Computed values

Crystal; Symmetry; System; Method; Average volume per atom [Å³ per atom]; expt.
Al₂Cu; C2/m; +1% isotropic strain within the (001) plane; EAM (force field); 13.7; unstrained Al2Cu (I4/mcm): volume = 14.96 Å³/atom (diffraction)
Fe₃Co₄Ni₅; P2/m; -; PBEsol; 10.6; -
delafossite CuAlO2; R-3m; -; PBEsol; 9.9; volume = 10.04 Å³/atom (diffraction)
Ta4SnSe10; R3m; +1.2% biaxial strain in the (0001) plane; PBE+D3(BJ); 22.3; -